Calculated properties

## metacinnabar (mercury sulfide), uniaxial [001] strain of +1%
optPBE-vdW results
volume: 27.5 Å³ per atom
experiment: unstrained HgS (F-43m): volume 25.05 Å³/atom (diffraction)

## hafnium platinum sulfide (HfPt2S6) [C2/m]
r²SCAN+D3(BJ) results
calculated smallest direct gap: 1.434 eV

## WRuAl2 intermetallic [Ama2]
DFT-PBEsol results
remark: doubtful
density of states within about 0.2 eV of the Fermi level: 0.564 states/eV per atom

## ZrGe2CuN [P4/mmm]
PET-OMAD-S (machine-learned potential) results
formation energy: 0.01 eV per atom

## LaAuSn intermetallic [P63mc], -2% (0001) biaxial strain
DFT-r2SCAN results
remark: without LO-TO splitting
highest zone-center phonon frequency: 168 cm⁻¹

## NbRhCu intermetallic [I4mm]
revTPSS results
remark: doubtful: it includes the strain energy of another functional's geometry
formation energy: -0.17 eV per atom

## TiPdIrAu intermetallic [I-4m2], in the unit cell of TiPdNiAu
DFT-r2SCAN results
mean distance to the nearest neighbour: 2.728 Å
mean distance from the Ir site to its 12 nearest neighbours: 2.728 Å

## Ge7S2Se2Te3 [C2/m]
DFT-r2SCAN results
remark: without LO-TO splitting
highest zone-center phonon frequency: 200 cm⁻¹

## MgScIrNi [F-43m]
HISS results
lowest optical phonon at the zone centre (negative if imaginary): 152.8 cm⁻¹

## ordered Zr0.5Ti1.5Ta [P4/mmm]
SevenNet-0 (machine-learned potential) results
remark: doubtful: it relaxed to a cell whose proportions differ from the given one's by over 8%
bulk modulus: 124 GPa

## rock-salt magnesium selenide [Fm-3m]
DFT-PBEsol results
remark: without LO-TO splitting
highest zone-center phonon frequency: 194 cm⁻¹

## BaPt2Zn4 intermetallic [I4/mmm]
DFT-r2SCAN results
density: 10.70 g/cm³
mean distance to the nearest neighbour: 2.634 Å
lattice constant a: 6.667 Å
lattice constant c: 5.508 Å
mean distance from the Zn site to its 11 nearest neighbours: 2.877 Å

## GaCuSTe [I212121], in the unit cell of CuAlSTe
revM11 results
calculated band gap: 5.86 eV

## magnesium metaphosphate (MgP2O6) [P-31m]
SevenNet-0 (machine-learned potential) results
volume: 8.6 Å³ per atom

## Rb2AuCl [R-3m]
GAM results
formation energy: -1.15 eV per atom

## Ag2Cu3In intermetallic [P-62m]
rSCAN results
density of states within about 0.2 eV of the Fermi level: 0.287 states/eV per atom

## laitakarite (Bi4Se3), ε = -4.5% along [1-100], all other strain components zero
HSE06+D3(BJ) results
calculated band gap: 0.00 eV

## PtNi5 [P-6m2], -0.75% biaxial strain in the (0001) plane
DFT (LDA) results
net magnetic moment: 0.54 μB per atom

## germylsodium (NaGeH3) [P21/m]
DFT-HSE06 results
calculated band gap: 3.36 eV

## anticotunnite lithium oxide, uniaxial [010] strain of +0.5%
DFT-r2SCAN results
energy relative to the unstrained cell: 0.096 meV/atom
uniaxial stress, positive in tension: 0.805 GPa

## rock-salt zinc oxide, ε = -1.5% along [111], all other strain components zero
DFT-r2SCAN results
remark: without LO-TO splitting
highest zone-center phonon frequency: 257 cm⁻¹
experiment: unstrained ZnO (P63mc): highest zone-centre phonon 551.7 cm⁻¹ (single crystal, 10 K, inelastic neutron scattering)

## ScGe2TaO8 [I-4]
DFT-PBEsol results
volume: 9.9 Å³ per atom

## D022 Ni3Ta [I4/mmm], +2.4% (100) biaxial strain, out-of-plane dimension fixed
DFT-PBEsol results
lowest optical phonon at the zone centre (negative if imaginary): 149.2 cm⁻¹

## Sc6AlSn intermetallic [P4/mmm]
PET-OMAD-S (machine-learned potential) results
elastic constant C44: 49.93 GPa
Poisson's ratio (Hill average): 0.244
longitudinal speed of sound in a polycrystal: 5.249 km/s
transverse speed of sound in a polycrystal: 3.056 km/s
elastic Debye temperature: 363.5 K

## silver niobate (AgNbO3) [P4mm]
DFT-r2SCAN results
calculated smallest direct gap: 2.060 eV
experiment: AgNbO3 (Pbcm): optical gap 2.8 eV (roughly, at an unstated temperature, by optical absorption, on a polycrystal)

## titanium nitride (TiN) [P63/mmc], initialized in the P63/mmc phase
RPA@r²SCAN results
formation energy: -1.58 eV per atom
experiment: TiN (B1, Fm-3m): formation enthalpy -337.9 kJ/mol, or -1.751 eV/atom (298.15 K)

## Ga3B2As4Sb [R3m]
DFT-PBEsol results
remark: without LO-TO splitting
highest zone-center phonon frequency: 620 cm⁻¹

## NbRh2Cu intermetallic [P4/mmm]
DFT-PBEsol results
formation energy: -0.39 eV per atom

## Cs2GeCl5I [I4mm], -0.75% (110) biaxial strain
DFT-PBEsol results
remark: doubtful
mean electronic relative permittivity: 3.488
long-wavelength refractive index (mean over directions): 1.868

## BaSiP2O8 [C2/m]
DFT-PBEsol results
calculated band gap: 5.52 eV

## barium yttrium palladium oxide (Ba2YPdO6) [Fm-3m]
MACE-MPA-0 (machine-learned potential) results
longitudinal speed of sound in a polycrystal: 5.462 km/s
transverse speed of sound in a polycrystal: 2.972 km/s
elastic Debye temperature: 398.6 K

## Ga2Ce6ON [Fm-3m]
DFT-PBEsol results
net magnetic moment: 0.33 μB per atom